{"formula": "CoFeS2", "sg": "I-42d", "xc": "DFT (r2SCAN)", "volumetric mass density [g cm⁻³]": 4.07, "energy relative to competing phases [meV per atom]": 17, "E_coh [eV per atom]": 4.33}
{"formula": "Hf1 Se1 Te1", "sg": "P3m1", "xc": "hybrid DFT (HSE06)", "theoretical min. direct gap [eV]": 1.34}
{"formula": "vacancy-ordered double perovskite Cs2PdCl6", "xc": "DFT-PBE", "total magnetic moment per atom [μB per atom]": 0.0}
{"formula": "Ag6 Na1 O8", "sg": "Fm-3m", "xc": "DFT (r2SCAN)", "total magnetic moment per atom [μB per atom]": 0.0}
{"formula": "Au2 Cs1 Hg2", "sg": "I4/mmm", "xc": "r2SCAN+rVV10", "bulk modulus B_0 [GPa]": 44}
{"formula": "ThNiSi", "sg": "I41md", "case": "(101) surface, no spin", "xc": "DFT (r2SCAN)", "surface energy γ [J m⁻²]": 1.8}
{"formula": "F1 Li4 N1", "sg": "P4/nbm", "xc": "DD-RSH-CAM", "theoretical DD-RSH-CAM minimum direct gap minus fundamental gap [eV]": 0.21}
{"formula": "C1 K1 N1", "sg": "R3m", "xc": "hybrid DFT (HSE06)", "theoretical VBM–CBM gap [eV]": 7.2}
{"formula": "F7 Ir1 Sr1", "sg": "C2/m", "xc": "DFT-PBE", "E_form [eV per atom]": -2.3}
{"formula": "B3 Mo1 P5", "sg": "P3m1", "xc": "DFT (r2SCAN)", "E_form [eV per atom]": -0.5}
{"formula": "tetragonal KCrF3", "xc": "r2SCAN+U+rVV10", "theoretical min. direct gap [eV]": 1.93}
{"formula": "K2 O6 Ru1 Sb1", "sg": "P23", "xc": "DFT (r2SCAN)", "mean atomic volume [A^3/atom]": 15}
{"formula": "Ba2 Ni1 O6 Po1", "sg": "Fm-3m", "xc": "PBE0", "total magnetic moment per atom [μB per atom]": 0.0}
{"formula": "Sc6BeP", "sg": "P21/m", "xc": "DFT (r2SCAN)", "E_form [eV per atom]": -0.4}
{"formula": "Ir1 Pt1 Si2 U1", "sg": "P4/nmm", "xc": "DFT (r2SCAN)", "total magnetic moment per atom [μB per atom]": 0.0}
{"formula": "Ag2AlCrO4", "sg": "R-3m", "xc": "DFT (r2SCAN)", "largest atom-resolved magnetic moment [Bohr magnetons]": 2.37, "saturation magnetization [T]": 0.00, "magnetic energy difference ΔE = E_other − E_FM (lowest-energy other order) [meV per magnetic atom]": -33}
{"formula": "S3 Sb2", "sg": "Pnn2", "xc": "r2SCAN, on the structure from r2SCAN+rVV10, of the electrons alone", "index of refraction computed with r²SCAN": 2.876, "birefringence calculated with r²SCAN": 0.551, "measured": "S3 Sb2 (amorphous): refractive index 3.148 (at 633 nm, ellipsometry); S3 Sb2 (stibnite, Pnma): size of the birefringence 0.22 (single crystal, at 656 nm, difference of two measured principal indices)"}
{"formula": "Cs2 Ge1 Mg1 Se4", "sg": "C2", "xc": "DFT-PBE", "E_form [eV per atom]": -1.0}
{"formula": "Ti2Nb3Ni4Ir11", "sg": "P4/mmm", "xc": "DFT (r2SCAN)", "mean atomic volume [A^3/atom]": 14}
{"formula": "Al1 F3", "sg": "Im-3", "xc": "DFT (r2SCAN)", "E_form [eV per atom]": -3.9, "measured": "Al1 F3 (R-3c): formation enthalpy -1510.4 kJ/mol, or -3.9136 eV/atom (single crystal, 298.15 K, fluorine combustion calorimetry)"}
{"formula": "Bi2S3", "sg": "P21/m", "xc": "DFT (r2SCAN)", "mean atomic volume [A^3/atom]": 27, "measured": "Bi2S3 (Pnma): volume 25.35 Å³/atom (diffraction)"}
{"formula": "Al2 Rb2 S1 Se3", "sg": "P1", "xc": "hybrid DFT (HSE06)", "theoretical VBM–CBM gap [eV]": 3.8}
{"formula": "Mg3GaN3", "sg": "R3m", "xc": "hybrid DFT (HSE06)", "total magnetic moment per atom [μB per atom]": 0.0}
{"formula": "Ni2VSe4", "sg": "C2/m", "xc": "DFT (r2SCAN)", "total magnetic moment per atom [μB per atom]": 0.0}